Q: What does r2SCAN give for the (110) surface plane of PdNiSb (F-43m) (t_film = 4.1 Å)?
A: The mean nearest-neighbour distance is 2.486 Å, the film thickness t from the outermost nuclear positions is 2.072 Å and the shortest interatomic contact is 2.477 Å.

Task: estimate the PBEsol result for Yb2FeS4 (I41/amd) (remark: doubtful).
Answer: density of states within about 0.4 eV of the Fermi energy 3.154 states/eV per atom and spin polarisation near the Fermi level 26.61 %

Q: What does LDA give for the point defect Cd(Al) in LiCuAl2Se4 (I-42m) (1/8 substitution)?
A: The computed largest E_g near the Fermi energy is 1.261 eV and the computed occupied-unoccupied gap is 0.000 eV.

Q: What does r2SCAN give for the point defect V(Al)^{×} (site 1 of 4) in Ga3Al4As7 (Cm) (28-atom supercell)?
A: The mean outward displacement of first-shell atoms from the defect site is -0.111 Å and the largest displacement of a host atom is 0.221 Å.

Task: estimate the MACE-MPA-0 (machine-learned potential) result for RhCo2Ir6 (Immm).
Answer: shear modulus (VRH average) 189.8 GPa, aggregate Young's modulus Y (VRH) 481.1 GPa, maximum phonon frequency at Γ (simulation cell) 207.4 1/cm, enthalpy of mixing ΔH_mix from the I4/mmm end members RhCo8 and RhIr8 11.05 meV/atom, ν (Hill average) 0.267 and longitudinal sound speed in the polycrystalline material 5.688 km s⁻¹

Q: What does HSE06 give for Fe2AlSi (P4/mmm)?
A: The density of states within about 0.2 eV of the Fermi energy is 0.258 states/eV per atom and the mean Fermi speed is 6.254 10⁵ m/s.

Q: What does r2SCAN give for the point defect Ti(Hf) in HfPtNiZn (F-43m) (12.5% Ti substitution)?
A: The density of states within about 0.4 eV of the Fermi energy is 0.584 states/eV per atom.

Q: What does PBEsol give for Pr substituting for Ce in ceria (CeO2) (Fm-3m) (1 in 16)?
A: The substitutional energy is 0.66 eV.

Q: What does r2SCAN give for the point defect Er(Nb) in Mg3Nb6O11 (P-3m1) (1/12 substitution) (remark: doubtful: it includes the strain energy of another functional's geometry)?
A: The substitutional energy is -0.72 eV.

Task: estimate the PBEsol result for the (110) surface plane of SrCa2Au (P4mm) (t_film = 5.3 Å).
Answer: surface energy 0.53 J/m²

Q: What does r²SCAN+D3(BJ) give for MgPtSn (P-62m)?
A: The enthalpy of formation is -0.66 eV/atom.

Task: estimate the HSE06 result for the (100) surface of TiTa (P4/nmm) (4.9 Å film).
Answer: computed E_gap 0.00 eV

Task: estimate the SOGGA result for a neutral Sr-on-Sc antisite in Sr2ScZrO6 (P21/c) (40-atom cell).
Answer: density of states within about 0.4 eV of the Fermi energy 0.860 states/eV per atom

As measured, BaSe3 (P-421m) has a band gap of 1.6 eV (powder, optical absorption edge).
Q: What does PBE0 give for BaSe3 (Pc)?
A: The computed largest E_g near the Fermi energy is 2.099 eV and the computed occupied-unoccupied gap is 2.099 eV.

Q: What does optPBE-vdW give for the (10-10) surface plane of NpIrSn (P-62m) (t_film = 6.3 Å)?
A: The computed E_gap is 0.00 eV.

Q: What does SevenNet-0 (machine-learned potential) give for Ta3WMo2 (P4/mmm)?
A: The lowest q = 0 optical phonon frequency ν_opt (minus sign if imaginary) is 64.38 1/cm.